A-site-ordered perovskite CaCu3Cr4O12: theory against experiment

Lattice constant a. Calculations give 7.379 Å with PBE+U. Measurements give 7.253 Å.